Calculated properties

| crystal | space group | case | method | result | experiment |
|---|---|---|---|---|---|
| BiTaO4 | Pnc2 | Sb substituting for Bi, 1 in 4 | HISS | theoretical largest gap near E_F 4.507 eV; theoretical HOMO-LUMO energy gap ΔE_HL 4.507 eV | undoped BiTaO4 (P-1): band gap = 2.77 eV (powder, UV-visible diffuse reflectance) |
| GeScGaTe4 | I-4, tetragonal | - | MS1 | CBM effective mass 0.62 m_e | - |